DFT results

As2Se5 (space group Fdd2) by PET-OMat-S+D3(BJ) (machine-learned potential) -> volume per atom 34.8 Å³ per atom
SnBe$_{2}$GeAs$_{4}$ (space group I$\bar{4}$, #82), +2% biaxial strain in (001), no Poisson relaxation by DFT-HSE06 (remark: without LO-TO splitting) -> top zone-centre optical mode 518 cm^-1
TaTe$_{4}$ (tantalum telluride) (space group P4/mcc, #124), under +3.38% shear between [110] and [001] by optB88-vdW -> strain-induced change in total energy 1.274 meV atom⁻¹, shear component of the stress tensor 0.409 GPa
MgP (magnesium phosphide) (space group P$\bar{6}$2m, #189) by DFT-r2SCAN -> volume per atom 18.6 Å³ per atom
BaWO$_{4}$ (barium tungsten oxide) (space group I4$_{1}$/amd, #141) by DFT-PBEsol (remark: without LO-TO splitting) -> top zone-centre optical mode 940 cm^-1 [observed: BaWO4 (scheelite, tetragonal, I41/a): highest zone-centre phonon 924 cm⁻¹ (powder, Raman)]
Li$_{2}$AuH$_{5}$ (lithium gold hydride) (space group I4mm, #107) by DFT-PBEsol (remark: doubtful: two programs disagree under PBEsol) -> lowest optical-branch frequency at the BZ center (negative for an imaginary mode) 73.60 cm^-1
Ga$_{2}$NAs (space group P3m1, #156) by DFT-PBEsol -> volume per atom 16.6 Å³ per atom
NaGaS$_{2}$ (sodium gallium sulfide) (space group I$\bar{4}$2d, #122) by HSE06+BSE -> refractive index at λ = 589 nm from the Bethe–Salpeter equation 2.376
Zr$_{2}$WC$_{2}$ (zirconium tungsten carbide) (space group R3m, #160), in the unit cell of Ti$_{2}$WC$_{2}$ by DFT-HSE06 -> DOS near E$_{F}$ (about ±0.2 eV) 0.248 states/eV per atom
hexagonal MgB$_{2}$ by r²SCAN-L -> volume per atom 9.4 Å³ per atom [observed: volume 9.68 Å³/atom (diffraction)]
pyrite-type SnO$_{2}$, uniaxial strain ∥ [111]: +1% by N12 -> strain-induced change in total energy 0.902 meV atom⁻¹, σ (uniaxial, tension positive) 2.967 GPa
cubic BaSi$_{2}$, -1% (111) biaxial strain by SG4 (remark: without LO-TO splitting) -> top zone-centre optical mode 393 cm^-1 [observed: BaSi2 (orthorhombic, Pnma): highest zone-centre phonon 486 cm⁻¹ (film, Raman microscopy)]